Zn2CdHgS3Se (Amm2), +0.75% biaxial strain in the (100) plane
functional: r2SCAN-L
volume: 23.7 Å³/atom

Ta$_{5}$Pt (C2/m, no. 12), biaxially strained by +1.5% in the (100) plane
functional: r2SCAN+D3(BJ)
volume: 17.5 Å³/atom

1T-PtS$_{2}$
functional: r2SCAN+D3(BJ)
volume: 18.5 Å³/atom
observed: volume = 18.26 Å³/atom (diffraction)

LiAl$_{2}$BiO$_{6}$ (R3, no. 146)
functional: DFT (r2SCAN)
volume: 9.9 Å³/atom